HfSn3S8 [P-3m1] by rVV10 => V/N 23.5 Å³ per atom
NbO [P4/nmm] by r2SCAN meta-GGA => V/N 11.6 Å³ per atom [measured: NbO (Pm-3m): volume = 12.44 Å³/atom (diffraction)]
MgAgZn2 [P4/mmm] by HSE06 hybrid DFT => V/N 16.8 Å³ per atom
FePt2Zn [P4/mmm] by DFT (PBEsol) => V/N 13.7 Å³ per atom
L12 TiNi3 by vdW-DF2 => V/N 12.5 Å³ per atom [measured: TiNi3 (P63/mmc): volume = 11.67 Å³/atom (diffraction)]
ZrRuFeSn [F-43m], +1.6% uniaxial strain along [110] by MACE-MPA-0 (machine-learned potential) => V/N 16.4 Å³ per atom
Sr2RuGa [R3m] by r2SCAN meta-GGA => V/N 33.0 Å³ per atom
Li3Tl [Fm-3m] by MS1 => V/N 17.8 Å³ per atom [measured: volume = 18.55 Å³/atom (diffraction)]
NbFeNiGa [I-4m2] by HSE06 hybrid DFT => V/N 13.3 Å³ per atom
Ba3SrCa2S6 [Cm] by PET-OMat-S (machine-learned potential) => V/N 29.1 Å³ per atom
K2HgSiSe4 [I-42m], -2.4% uniaxial strain along [001] by DFT-LDA => V/N 24.7 Å³ per atom
LaYO4 [P1] by PBEsol0 => V/N 13.7 Å³ per atom
wurtzite-stannite MgCu2SiSe4, +2.4% uniaxial strain along [010] by DFT-LDA => V/N 21.5 Å³ per atom [measured: unstrained MgCu2SiSe4 (Pmn21): volume = 21.98 Å³/atom (293 K, diffraction)]
InSbTe3 [Cm] by r2SCAN+D3(BJ) => V/N 32.1 Å³ per atom
In5P2As3 [Cm] by HSE06 hybrid DFT => V/N 27.3 Å³ per atom
half-Heusler ScPtSb [F-43m] by DFT-LDA => V/N 20.4 Å³ per atom
Mg3ZnO2S2 [C2] by DFT (PBEsol) => V/N 16.0 Å³ per atom
Hg2Cd4SeTe5 [P3m1] by DFT (PBEsol) => V/N 33.4 Å³ per atom
Hg3Sn2Se4Te [R3m] by r2SCAN meta-GGA => V/N 25.9 Å³ per atom
Al4N3Sb [Pm] by GAM (remark: doubtful: it relaxed to a cell whose proportions differ from the given one's by over 8%) => V/N 15.7 Å³ per atom
SrCaMgTe3 [C2/c] by r2SCAN+SOC => V/N 32.2 Å³ per atom
FrRhF6 [R-3] by HSE06 hybrid DFT => V/N 20.3 Å³ per atom
NiAuTe [F-43m] by r2SCAN+rVV10 => V/N 18.8 Å³ per atom
Pt4Al3GaGe4 [P-43m] by PET-OMat-S (machine-learned potential) => V/N 18.0 Å³ per atom